Calculations on C12Cl8N4S2 (space group C2/m) with DFT (LDA) (remark: doubtful: it includes the strain energy of another functional's geometry) yield a formation energy from the elements of 0.1 eV atom⁻¹.

Calculations on Mg2GdLi (space group I4/mmm) (with the lattice vectors of Mg2GdAg) with TASK yield a theoretical bandgap of 0.0 eV.

With DFT (PBEsol), we obtain for TiAgCoCu (space group Pmmm) (with the lattice vectors of TiRhCoCu) a net spin moment of 0.0 μB per atom.

With MACE-MPA-0 (machine-learned potential), we obtain for iron indium sulfide (space group I-4) a formation energy from the elements of -0.5 eV atom⁻¹.

Calculations on CrVZrN3 (space group P3m1) with DFT (LDA) (remark: without LO-TO splitting) yield a highest-frequency Γ mode without LO–TO splitting of 618 1/cm.

Calculations on ordered Ba0.5Sr0.5HfO3 (space group P4/mmm) with DFT (r2SCAN) yield a formation energy from the elements of -3.7 eV atom⁻¹.

With PET-MAD-S 1.6 (machine-learned potential), we obtain for NbV2Ge (space group Ama2) a lowest optical phonon frequency at Γ (imaginary shown as negative) of 115.2 1/cm.

With mBEEF, we obtain for Y2TiPd6 (space group P6/mmm) (with the lattice vectors of Y2TiCu6) a net spin moment of 0.1 μB per atom.

Calculations on Sn4BiAs2 (space group P1) with DFT (PBEsol) yield a theoretical bandgap of 0.0 eV.

Calculations on Fe6InGa3Al2 (space group Cm) with MS0 yield a theoretical bandgap of 0.0 eV.

With DFT (PBEsol), we obtain for RhPt3 (space group Pm-3m) (+2.4% biaxial strain in the (001) plane) (remark: without LO-TO splitting) a highest-frequency Γ mode without LO–TO splitting of 205 1/cm.

With GFN1-xTB (tight binding), we obtain for Ag5FCl4 (space group I4/mmm) ((001)-plane biaxial strain: +2.4%) a strain energy of 6.469 meV atom⁻¹ and a mean in-plane stress σ∥ (positive = tensile) of 1.843 GPa.

With r²SCAN+D3(BJ), we obtain for TiPt2Se6 (space group C2/m) a formation energy from the elements of -0.7 eV atom⁻¹.

Calculations on VNiGe (space group P-6m2) with DFT (PBEsol) yield a theoretical bandgap of 0.0 eV.

Calculations on HfAu2 (space group I4/mmm) (pressure: 6 GPa) with WC yield a lowest optical phonon frequency at Γ (imaginary shown as negative) of 113.2 1/cm.

Calculations on B2S2O9 (space group C2) ((001)-plane biaxial strain: +0.5%) with r²SCANh yield a theoretical direct band gap of 9.147 eV.

With DFT (PBEsol), we obtain for SnAsSe2 (space group P21/m) (on the lattice of SnSbSe2) an average nearest-neighbor distance ⟨dNN⟩ of 2.548 Å and an average As-site bond length (8 nearest neighbors) of 3.078 Å.

Calculations on Sr2ZrSnO6 (space group C2/m) with SOGGA11 yield a formation energy from the elements of -2.4 eV atom⁻¹.

Calculations on Ti4TaCrSi4 (space group P3m1) with DFT (r2SCAN) (remark: doubtful) yield an atomic volume of 18 Å3/atom.

With DFT (r2SCAN), we obtain for InAl3SbAs3 (space group P3m1) a formation energy from the elements of -0.4 eV atom⁻¹.

With DFT (r2SCAN), we obtain for bismuth tantalate (space group P2/c) (with the lattice vectors of InTaO4) an electron effective mass m* of 0.89 m₀.

With hybrid DFT (HSE06), we obtain for KLaHfTiO6 (space group F-43m) (remark: doubtful) an orientationally averaged effective hole mass (harmonic average) of 1.160 m₀.

With DFT (PBEsol), we obtain for ZrRuSi (space group Ima2) an atomic volume of 16 Å3/atom. As measured, ZrRuSi (P-62m) has a volume of 15.78 Å³/atom (diffraction).

Calculations on K2TaBr6 (space group Fm-3m) (on the lattice of K2TaCl6) with DFT (r2SCAN) yield an average nearest-neighbor distance ⟨dNN⟩ of 2.732 Å and a first-shell ⟨d⟩ at the Br site of 2.515 Å.